Formula & Space group & System & Theory & Remark & Volume [Å³/atom] & experiment \\
\hline
Sr$_{2}$ZnAsSb & P2$_{1}$/m, No. 11 & - & r2SCAN & - & 31 & - \\
magnesium scandium indium silicide (MgScInSi) & Pmmm, No. 47 & - & PBEsol & - & 19 & - \\
Al$_{3}$N$_{2}$P & Imm2, No. 44 & -1.6% biaxial strain parallel to (001) & PBEsol & - & 13 & - \\
ordered Zr$_{0.25}$Ti$_{0.25}$Hf$_{0.5}$O$_{2}$ & Immm, No. 71 & - & r2SCAN & - & 12 & - \\
KCo2P2 & I4/mmm & - & r2SCAN & - & 18 & - \\
Ag$_{2}$CdGeS$_{4}$ & I$\bar{4}$, No. 82 & +1.5% biaxial strain parallel to (001) & PBEsol+D3(BJ) & - & 22 & - \\
NTe$_{2}$O & P$\bar{1}$, No. 2 & - & rVV10 & - & 21 & - \\
Te2Se & R3m & at 1.5 GPa & r2SCAN+D4 & - & 30 & - \\
intermetallic TiRh$_{3}$ & Pm$\bar{3}$m, No. 221 & uniaxially strained by +3% along [111] & BEEF-vdW & - & 15 & unstrained TiRh3 (Pm-3m): volume 13.96 Å³/atom (diffraction) \\
Ti2VSi2 & P4/mbm & -0.5% uniaxial strain along [110] & MACE-MPA-0 (machine-learned potential) & - & 15 & - \\
intermetallic Ta$_{3}$Au & Cmmm, No. 65 & - & EAM (force field) & doubtful: it relaxed to a cell whose proportions differ from the given one's by over 8% & 18 & Ta3Au (Pm-3n): volume 17.78 Å³/atom (diffraction) \\
HfSiCSn & R3m, No. 160 & - & HSE06 & - & 19 & - \\